Computed values

## Kr (space group Im-3m)
PET-MAD-S 1.6+D3(BJ) (machine-learned potential) results
mean atomic volume: 48.4 A^3/atom

## AsBGaP (space group No. 160), +1.2% biaxial strain in the (0001) plane
PET-MAD-S 1.6 (machine-learned potential) results
mean atomic volume: 17.2 A^3/atom

## KLiMnO$_2$ (space group No. 12), spins alternating (010) planes
DFT (PBEsol) results
mean atomic volume: 13.3 A^3/atom

## Cu$_2$S$_4$Sr (space group No. 88)
DFT (r2SCAN) results
mean atomic volume: 20.9 A^3/atom

## C$_6$HfMo$_2$Si$_3$ (space group No. 156)
DFT (r2SCAN) results
mean atomic volume: 12.1 A^3/atom

## Co$_3$Zn$_4$ (space group No. 166)
DFT (r2SCAN) results
remark: doubtful: the cells may differ in a second way, such as a distortion that only some of them made, so their differences needn't come from the stated change
mean atomic volume: 12.4 A^3/atom

## Fe3Co2Ni (space group P-3m1)
MACE-MPA-0 (machine-learned potential) results
mean atomic volume: 11.7 A^3/atom

## Mo$_2$NbSe$_4$Te$_2$ (space group No. 156)
rev-vdW-DF2 results
mean atomic volume: 23.1 A^3/atom

## Ag$_3$KS$_2$Se$_2$Zr (space group No. 35), +1% biaxial strain in the (001) plane
DFT (PBEsol) results
mean atomic volume: 26.8 A^3/atom

## Al$_2$LiNbO$_6$ (space group No. 146)
MACE-MPA-0 (machine-learned potential) results
mean atomic volume: 9.9 A^3/atom

## As$_3$Ga$_2$In$_3$Sb$_2$ (space group No. 44), +1.5% uniaxial strain along [010]
MACE-MPA-0 (machine-learned potential) results
mean atomic volume: 29.9 A^3/atom

## Al$_2$Ga$_3$InMn$_6$ (space group No. 8)
DFT (PBEsol) results
mean atomic volume: 13.4 A^3/atom

## NiSn (space group No. 12)
BEEF-vdW results
mean atomic volume: 17.2 A^3/atom
experimental value: NiSn (P63/mmc): volume 18.18 Å³/atom (diffraction)

## Cl$_5$Cs$_2$Tl (space group No. 107), +0.75% uniaxial strain along [110]
hybrid DFT (HSE06) results
mean atomic volume: 38.7 A^3/atom
experimental value: unstrained Cl5Cs2Tl (Pnma): volume 32.49 Å³/atom (diffraction)

## NbPt$_3$ (space group No. 11), -3.6% biaxial strain in the (010) plane
DFT (PBEsol) results
mean atomic volume: 14.8 A^3/atom
experimental value: unstrained NbPt3 (P21/m): volume 15.35 Å³/atom (diffraction)

## HfSe$_6$Sr$_2$Ti (space group No. 99), at 0.5 GPa
PET-MAD-S 1.6 (machine-learned potential) results
remark: doubtful: it relaxed to a cell whose proportions differ from the given one's by over 8%
mean atomic volume: 28.0 A^3/atom

## ZrCu6Al (space group P4/mmm)
MACE-MPA-0 (machine-learned potential) results
mean atomic volume: 13.8 A^3/atom

## Ti2WAl2 (space group P4/mbm)
DFT (r2SCAN) results
mean atomic volume: 16.0 A^3/atom

## TiCu5 (space group F-43m)
DFT (r2SCAN) results
mean atomic volume: 12.5 A^3/atom

## SnTaO3 (space group C2), +0.8% biaxial strain in the (100) plane
DFT (r2SCAN) results
mean atomic volume: 16.9 A^3/atom
experimental value: unstrained SnTaO3 (Pm-3m): volume 11.68 Å³/atom (diffraction)

## B$_2$GaInN$_4$ (space group No. 156)
hybrid DFT (HSE06) results
mean atomic volume: 9.4 A^3/atom

## MoNb$_2$O$_8$W (space group No. 65)
DFT (PBEsol) results
remark: doubtful
mean atomic volume: 11.3 A^3/atom

## LuFeGe2 (space group Cmcm)
DFT (PBEsol) results
mean atomic volume: 16.9 A^3/atom

## O$_8$VW$_3$ (space group No. 71)
DFT (PBEsol) results
mean atomic volume: 10.8 A^3/atom